According to HISS, a V(Se)[0] center in Sn3As2Se6 [P-3] (supercell of 33 atoms) has a calculated max. energy gap near EF of 1.435 eV and a calculated occupied-unoccupied gap of 1.435 eV. According to HSE06, a V(Zr)[0] center in ZrTi2O6 [C2] (supercell of 36 atoms) (remark: doubtful) has a calculated max. energy gap near EF of 2.188 eV. At the SCAN+rVV10 level, an I(Se) center in ordered CaSe0.25Te0.75 [Cmmm] (1 out of 4) shows a calculated max. energy gap near EF of 1.995 eV and a calculated occupied-unoccupied gap of 0.000 eV. According to AM05, an In(Ge) center in YAlGeO5 [Pbam] (1 out of 4) has a calculated max. energy gap near EF of 3.695 eV and a calculated occupied-unoccupied gap of 0.000 eV. According to B3LYP, an I(i)[0] center in BeCu2I4 [I-42m] (supercell of 35 atoms) has a calculated max. energy gap near EF of 2.409 eV, a total spin magnetic moment of the cell of 1 μ_B and a max. atomic spin moment ms of 0.205 μ_B. At the HSE06 level, a neutral Rh vacancy in AgRhGeS4 [Imma] (28-atom cell) shows a calculated max. energy gap near EF of 0.436 eV, a calculated occupied-unoccupied gap of 0.000 eV and a max. atomic spin moment ms of 0.288 μ_B. At the r²SCAN level, a Ga(i)[0] center in InGa2As3 [P1] (supercell of 36 atoms) shows a calculated max. energy gap near EF of 0.207 eV and a calculated occupied-unoccupied gap of 0.000 eV. According to HSE06, a V(Se)[0] center (site 3 of 3) in CsAgPSe3 [P21/c] (supercell of 24 atoms) has a calculated max. energy gap near EF of 2.665 eV and a calculated occupied-unoccupied gap of 2.665 eV. Experimentally, undoped CsAgPSe3 (P21/c) has a band gap of 2.55 eV (powder, 295 K, diffuse reflectance). At the HSE06 level, a Ge(Al) center in CsAlTe2 [I4/mcm] (1 out of 8) shows a calculated max. energy gap near EF of 0.984 eV, a calculated occupied-unoccupied gap of 0.581 eV, a total spin magnetic moment of the cell of 1 μ_B and a max. atomic spin moment ms of 0.133 μ_B. According to r2SCAN0, a neutral Sn-on-Si antisite (site 2 of 2) in SnGe9Si2 [Cm] (36-atom cell) has a calculated max. energy gap near EF of 1.095 eV and a calculated occupied-unoccupied gap of 1.095 eV. According to AM05, K2NaTiOF5 [I4mm] has a calculated max. energy gap near EF of 4.136 eV and a calculated occupied-unoccupied gap of 4.136 eV. According to HSE06, a neutral F vacancy (5-fold site) in Rb2GeF6 [P63mc] (36-atom cell) has a calculated max. energy gap near EF of 4.123 eV, a calculated occupied-unoccupied gap of 2.081 eV, a total spin magnetic moment of the cell of 1 μ_B and a max. atomic spin moment ms of 0.169 μ_B. According to r²SCAN, a Se(C) center (site 3 of 3) in AgC4N3 [Cm] (1 out of 16) has a calculated max. energy gap near EF of 1.622 eV and a calculated occupied-unoccupied gap of 1.137 eV. At the HSE06 level, Ba2SrO3 [Fddd] shows a calculated max. energy gap near EF of 3.672 eV and a calculated occupied-unoccupied gap of 3.672 eV. At the revM11 level, a Pb(Ge)[0] center (site 2 of 3) in gamma-PbGe4O9 (supercell of 28 atoms) shows a calculated max. energy gap near EF of 9.558 eV and a calculated occupied-unoccupied gap of 9.558 eV. According to HSE06, K2Te3 [Pnma] has a calculated max. energy gap near EF of 1.298 eV and a calculated occupied-unoccupied gap of 1.298 eV.